formula  space group  system  theory  remark  result  experiment
CsCl-type HfCo  -  -  DFT (PBEsol)  not the ground state  bulk modulus B 166 GPa  -
tetragonal ordered ZnS0.5Se0.5  P4/nmm  -  DFT-LDA  -  average DOS within approximately ±0.2 eV of the Fermi level 0.261 states/eV per atom  -
monoclinic AlGaP2Se8  C2  -  r2SCAN meta-GGA  -  CBM effective mass 0.72 m₀  -
cubic Ga2Ge2O7  Fd-3m  -  DFT (PBEsol)  -  computed minimum vertical band gap 0.826 eV  -
orthorhombic In2AuGaP4  Pmm2  -  DFT (PBEsol)  -  mean atomic volume 23 Å3/atom  -
tetragonal FeNiB2  I-4m2  +1.2% isotropic strain within the (100) plane  PET-OMat-S (machine-learned potential)  -  strain energy 2.969 meV/atom; mean in-plane stress σ∥ (positive = tensile) 4.912 GPa  -
hexagonal TaMoSe4  P-6m2  -  rev-vdW-DF2  -  D_calc 7.707 g/cm³; average nearest-neighbor distance 2.573 Å; a-axis length 3.377 Å; c-axis length 12.93 Å; average distance from the Se site to its 3 nearest neighbors 2.573 Å  -
LaYNi2O6  P4/mmm  -  DFT (PBE)  -  average DOS within approximately ±0.2 eV of the Fermi level 0.239 states/eV per atom  -
tetragonal ordered Mg0.5Zn0.5O  P4/mmm  +3% isotropic strain within the (001) plane  LAK  -  mean atomic volume 10 Å3/atom  -
half-Heusler NiMnSb  F-43m  -  r2SCAN meta-GGA  -  heat of formation -0.4 eV atom⁻¹  -
hexagonal TiO  P-6m2  -  DFT (PBE)  doubtful  average DOS within approximately ±0.2 eV of the Fermi level 0.033 states/eV per atom  -
orthorhombic Sr3ZrSn2O9  Cmmm  -  r2SCAN meta-GGA  -  mean atomic volume 14 Å3/atom  -
monoclinic Mn5FeO8  Cm  -  PBE+U  -  maximum site-projected spin moment 4.570 Bohr magnetons  -
Ge2Sb2Se2Te3  Cm  -  DFT (PBEsol)  -  shortest Se nearest-neighbour distance 2.530 Å; maximum distance from Se to its first-shell neighbors 3.244 Å  -
tetragonal TiSiO4  I-4  -  DFT (PBEsol)  -  mean atomic volume 21 Å3/atom  -
Mg2ZnO3  I4/mmm  -  DFT (PBEsol)  -  a-axis length 2.996 Å; c-axis length 12.68 Å; D_calc 4.728 g/cm³; average nearest-neighbor distance 2.105 Å; shortest O nearest-neighbour distance 2.098 Å; maximum distance from O to its first-shell neighbors 2.132 Å  -
Hg4Zn2Se3Te3  Pm  -  PBEsol+D3(BJ)  doubtful: it includes the strain energy of another functional's geometry  heat of formation -0.2 eV atom⁻¹  -
wurtzite CdS  P63mc  +3% biaxial strain in the (0001) plane, other dimensions held  DFT-LDA  -  computed minimum vertical band gap 1.049 eV  unstrained CdS (P63mc): band gap = 2.42 eV
hexagonal VMoSe4  P-6m2  at 6 GPa  DFT (PBE)  -  net spin moment 0.1 μB per atom  -
tetragonal TiVO4  P-421m  -1.5% isotropic strain within the (100) plane  DFT (PBEsol)  -  c-axis length 5.698 Å; D_calc 4.526 g/cm³; average nearest-neighbor distance 1.897 Å; shortest V nearest-neighbour distance 1.875 Å; maximum distance from V to its first-shell neighbors 1.941 Å; strain perpendicular to the (100) plane 1.856 %  -
tetragonal Ca2ZrTiO6  I4/m  -  DFT (PBEsol)  doubtful  direction-averaged hole mass mh (harmonic mean) 0.724 m₀  -
CrBr3  -  two-dimensional (2D) nanosheet, biaxial in-plane strain ε = +1.5%  optB86b-vdW  -  maximum site-projected spin moment 2.972 Bohr magnetons; strain energy 1.944 meV/atom; avg. in-plane σ2D (tension > 0) 0.627 N/m  -
ordered GaSe0.5S0.5  -  two-dimensional (2D) nanosheet  PET-MAD-S 1.6 (machine-learned potential)  -  average in-plane Young's modulus Y2D 78.37 N/m  -
tetragonal Hf2Ti2CrN5  I4mm  -  DFT (PBEsol)  -  heat of formation -1.7 eV atom⁻¹  -